BN (F-43m), -4.5% biaxial strain in the (001) plane
functional: PBEsol on HSE06 bands+SOC
electron mobility at 300 K (mean over directions): 2027 cm²/(V s)
electron mobility at 300 K (in the strained plane, on average): 1673 cm²/(V s)
electron mobility at 300 K (normal to the strained plane): 2737 cm²/(V s)
hole mobility at 300 K (mean over directions): 825.6 cm²/(V s)
hole mobility at 300 K (in the strained plane, on average): 749.0 cm²/(V s)
experimental value: unstrained BN (cubic, F-43m): electron mobility = 200 cm²/(V s) (300 K), hole mobility = 500 cm²/(V s) (300 K)

GaAs
functional: GFN1-xTB (tight binding)
remark: without LO-TO splitting
highest zone-center phonon frequency: 213 cm⁻¹
experimental value: highest zone-centre phonon = 269.1 cm⁻¹ (polycrystal, 295 K, micro-Raman)

B2AsSb (R3m), -0.75% uniaxial strain along [0001]
functional: HSE06@PBE
calculated band gap: 1.3 eV

NaCl-type CaS
functional: PBEsol
shear modulus (Hill average): 42.14 GPa
Young's modulus (Hill average): 103.0 GPa
elastic constant C11: 139.2 GPa
elastic constant C12: 23.13 GPa
elastic constant C44: 33.95 GPa

Ta2NbB6 (R-3m)
functional: PBEsol
volume: 9 Å³ per atom

Cd2AuSn (F-43m)
functional: PET-OMAD-S (machine-learned potential)
remark: doubtful: the cell is unstable against strain in DFT
elastic constant C11: 65.52 GPa
elastic constant C12: 79.63 GPa
elastic constant C44: 3.60 GPa

GeSiO4 (I-4, no. 82)
functional: PET-OMAD-S (machine-learned potential)
remark: without LO-TO splitting
highest zone-center phonon frequency: 990 cm⁻¹

Mg2CaP2 (P-3m1, no. 164)
functional: PBEsol
mean electron effective mass: 0.39 electron masses

TaWGe2Si2 (P4mm, no. 99)
functional: r²SCAN
calculated band gap: 0.0 eV

Zn2STe (R3m, no. 160), +0.75% equibiaxial strain in (0001)
functional: PBE
volume: 25 Å³ per atom

Al2GaN3 (I4/mmm, no. 139), -0.75% equibiaxial strain in (100)
functional: PBEsol
volume: 9 Å³ per atom

delta-TiH2 (Fm-3m, no. 225)
functional: r²SCAN
remark: doubtful: the cell is unstable against strain in DFT
elastic constant C11: 104.2 GPa
elastic constant C12: 171.2 GPa
elastic constant C44: -38.25 GPa